DFT results

SeO3 (space group R-3c) was studied in r2SCAN meta-GGA, where its average volume per atom equals 9.5 Å³/atom. In the lab, SeO3 (P-421c) shows a volume of 15.32 Å³/atom (diffraction).
MnTiF6 (space group Fm-3m) (-1% uniaxial strain along [111]) was studied in GGA-PBEsol (remark: without LO-TO splitting), where its highest phonon wavenumber at q = 0 (without LO–TO splitting) equals 617 cm⁻¹.
In2GaP2Sb (space group I-4m2) (at 2 GPa) was studied in HSE06 hybrid DFT, where its calculated min. direct gap equals 0.950 eV.
SnGe3 (space group Pmn21) was studied in vdW-DF3-opt2, where its DOS within ~0.4 eV of E_F equals 0.096 states/eV per atom.
CuSn5 (space group Cmmm) (on the lattice of AgSn5) was studied in BEEF-vdW (remark: doubtful: it relaxed to a cell whose proportions differ from the given one's by over 8%), where its DOS within ~0.2 eV of E_F equals 0.515 states/eV per atom.
Ti2Sn3C5 (space group P3m1) was studied in r2SCAN meta-GGA, where its formation enthalpy equals 0.26 eV per atom.
Within PET-OMat-S (machine-learned potential), La2SbSe (space group P4/mmm) is found to have a formation enthalpy of -1.62 eV per atom.
Within MACE-MPA-0 (machine-learned potential), Sc3Se2S2 (space group C2/m) (+1% biaxial strain in the (001) plane) is found to have an average volume per atom of 21.7 Å³/atom.